DFT results

Calculations on Cs2KCeF6 in Fm-3m, No. 225 with r2SCAN yield an E_form of -3.5 eV per atom.
Calculations on NaLiFeO3 in C2/c, No. 15 with r2SCAN+U yield a V/N of 10 Å3/atom.
With r2SCAN, we obtain for bixbyite Lu2O3 a V/N of 14 Å3/atom. In experiments on it, the volume is 14.04 Å³/atom (diffraction).
With r2SCAN, we obtain for BiHgO2I in C2/c, No. 15 a r2SCAN high-frequency relative permittivity of 5.89.
With PBE0, we obtain for CuMn2Sn2O6(OH)4 in P21/c, No. 14 a calculated minimum direct band gap of 4.07 eV and a crystallographic density Dx of 5.47 g/cm³.
Calculations on TmRu3Si2 in P6/mmm, No. 191 with r2SCAN (remark: 4f moments left out; the magnetic order is undecided) yield a max. atomic moment of 0.35 μB, a Js of 0.12 T, a magnitude of the spin polarization at the Fermi level of 11 % and an energy advantage of parallel spin alignment over the best alternative arrangement of 5 meV per magnetic atom.
With r2SCAN+U, we obtain for Lu2CoCrO6 in P21/c a V/N of 10 Å3/atom.
With r2SCAN+rVV10, we obtain for Cs2HgCoCl6 in Fm-3m a crystallographic density Dx of 4.61 g/cm³, an E_hull (compound itself excluded from the hull) of 19 meV per atom and an atomisation energy per atom of 3.07 eV per atom.
Calculations on CsLi2P in R-3m, No. 166 with r2SCAN yield a V/N of 26 Å3/atom.
With r2SCAN+rVV10, we obtain for CsInTe2 in C2/c, No. 15 a calculated energy band gap of 1.8 eV. In the lab, CsInTe2 (I4/mcm) shows a band gap of 2.16 eV.
Calculations on Ra2LaNbO6 in C2/m, No. 12 with HSE06 yield a calculated minimum direct band gap of 4.56 eV, a crystallographic density Dx of 7.81 g/cm³ and an E_hull (compound itself excluded from the hull) of -10 meV per atom.
Calculations on CoCrF6 in R-3 with PBE yield a max. atomic moment of 2.79 μB, a Js of 0.12 T, a magnitude of the spin polarization at the Fermi level of 100 % and an energy advantage of parallel spin alignment over the best alternative arrangement of -143 meV per magnetic atom.
Calculations on LiTaS3 in Cmcm, No. 63 with r2SCAN yield a crystallographic density Dx of 5.48 g/cm³ and an atomisation energy per atom of 4.88 eV per atom.
Calculations on Ni2PdBr6 in P2/m, No. 10 with r2SCAN+rVV10 (remark: the magnetic order is undecided) yield a max. atomic moment of 1.53 μB, a Js of 0.21 T and an energy advantage of parallel spin alignment over the best alternative arrangement of 0.0 meV per magnetic atom.
Calculations on RbLuO2 in R-3m, No. 166 (element: Lu) with PET-MAD, harmonic, on a structure that the potential relaxed and DFT didn't yield a frequency of the softest zone-centre optic mode with a machine-learning interatomic potential (negative when imaginary) of 70 cm-1, a ML-potential frequency of the top Gamma-point phonon excluding the LO shift of 470 cm-1, a lowest phonon frequency at cell-doubling wavevectors from a machine-learning potential (negative if imaginary) of 41 cm-1, a MLIP minimum phonon frequency ω_min (negative if imaginary, otherwise 0) of 0 cm-1, an upper limit of the phonon spectrum predicted by an ML potential of 509 cm-1 and an average phonon frequency from a machine-learning interatomic potential of 235 cm-1.
With HSE06, we obtain for InCr3S6 in R-3, No. 148 a spin-alignment-induced bandgap narrowing in HSE06 of 0.21 eV and a HSE06 band gap Eg for ferromagnetic ordering of 1.59 eV.
With r2SCAN+rVV10, we obtain for HgFe2Se4 in Fd-3m a crystallographic density Dx of 6.53 g/cm³, an atomisation energy per atom of 3.30 eV per atom and an electronic DOS g(EF) of 0.10 per eV per atom.
With r2SCAN, we obtain for Ba2ZrS4 in I4/mmm, No. 139 a modulus of rigidity (G) of 31 GPa and an E-modulus of 80 GPa.
Calculations on K2NaAg3(CN)6 in P-31m, No. 162 with r2SCAN yield an E_form of 0.0 eV per atom.
With r2SCAN+rVV10, we obtain for Rh3TeBr7 in P3m1, No. 156 a crystallographic density Dx of 5.83 g/cm³, an E_hull (compound itself excluded from the hull) of 10 meV per atom and an atomisation energy per atom of 3.30 eV per atom.
Calculations on Mg2InO2(BO3) in P2/m with r2SCAN yield a crystallographic density Dx of 4.51 g/cm³ and an atomisation energy per atom of 5.50 eV per atom.
With r2SCAN, we obtain for BiPO4 in I41/amd, No. 141 an E_form of -2.1 eV per atom. In experiments on BiPO4 (monoclinic, P21/c), the formation enthalpy is -1173 kJ/mol, or -2.026 eV/atom.
With HSE06, we obtain for AlSeBr in P21/c, No. 14 a calculated energy band gap of 4.6 eV.
With r2SCAN+rVV10, we obtain for Cs2TlTaS4 in Aem2 an E_hull (compound itself excluded from the hull) of 30 meV per atom.